Computed values

[r2SCAN+D4] PtAu3H2 in Cmcm: shear modulus = 13 GPa, Young's modulus = 38 GPa
[an independent-particle absorption spectrum (r2SCAN, shifted to G0W0's gap)] lithium auride in F-43m (remark: by direct transitions alone, 0.75 eV above the indirect gap): photon energy at which absorption reaches 1 per μm = 3.43 eV
[r2SCAN with the gap of HSE06, with independent particles] NiFeTi2As2 in I-42d: film's extinction coefficient k at 365 nm = 2.66, film's refractive index n at 365 nm = 3.58
[Boltzmann equation in r2SCAN+rVV10] Sn2HgMgAs4 in I-4: ratio of the best direction's lattice thermal conductivity to the worst's at 300 K by the Boltzmann equation in r2SCAN = 1.23, lattice thermal conductivity in its worst direction at 300 K by the Boltzmann equation in r2SCAN = 2.09 W/(m K), mean width of the phonons, as a share of their frequency, in r2SCAN with dispersion forces at 300 K = 1.9 %, mean lattice thermal conductivity at 300 K by the Boltzmann equation in r2SCAN = 2.41 W/(m K)
[DFT (r2SCAN)] GeSiO4 in I-4: shear modulus = 25 GPa, Young's modulus = 58 GPa
[DFT (r2SCAN)] manganese aluminum germanide in Imm2: volume = 14.2 Å³ per atom [measured: MnAlGe (P4/nmm): volume = 15.15 Å³/atom (diffraction)]
[anisotropic Eliashberg theory in r2SCAN] NdPt2B2C in I4/mmm: superconducting temperature by anisotropic Eliashberg theory in r2SCAN = 15.6 K
[r2SCAN+U] NiCu2O4 in C2/c: largest atomic moment = 1.68 μB, magnetisation = 0.00 T, lead of parallel spins over the best other order = -12 meV per magnetic atom
[hybrid DFT (HSE06)] lithium oxide in Pnma: lattice thermal conductivity along a at 300 K by the Boltzmann equation in HSE06 = 4.11 W/(m K), lattice thermal conductivity along b at 300 K by the Boltzmann equation in HSE06 = 3.91 W/(m K), lattice thermal conductivity along c at 300 K by the Boltzmann equation in HSE06 = 3.50 W/(m K), free path beyond which half of the heat is carried at 300 K by the Boltzmann equation in HSE06 = 3.6 nm, mean lattice thermal conductivity with one isotope of each element at 300 K by the Boltzmann equation in HSE06 = 3.87 W/(m K), share of the heat-carrying phonons' scattering that is by four-phonon collisions at 300 K by the Boltzmann equation in HSE06 = 18.0 %
[r2SCAN+DMFT at 600 K] SrSmNiO4 in I4mm, double counting: following, bands: r2scan, kelvin: 600: resistivity's change with a tenth of the assumed scattering rate = 33 %, paramagnet's electronic thermal conductivity at 600 K by DMFT = 5.4 W/(m K)
[DFT (r2SCAN)] BiYSb2O8 in P2/c: volume = 13.0 Å³ per atom
[DFT (r2SCAN)] NiFeB2 in Pmc2_1: volume = 8.0 Å³ per atom
[DFT (r2SCAN)] magnesium zirconate in R3c: lattice thermal conductivity in its best direction at 300 K by the Boltzmann equation in r2SCAN = 11.26 W/(m K), ratio of the lattice thermal conductivity to the linear expansion at 300 K in r2SCAN = 1.34 MW/m
[DD-RSH-CAM with spin-orbit coupling] Zn10Ni3O16 in C2/m: calculated excess of the least direct gap over the band gap by DD-RSH-CAM = 0.00 eV
[DFT (r2SCAN)] chalcopyrite CuAlS2 in I-42d: density = 3.49 g/cm³, energy above competing phases = -63 meV/atom [measured: density = 3.47 g/cm³ (chalcopyrite)]
[DFT (r2SCAN)] Na2HgSiO4 in I-4: bulk modulus = 76 GPa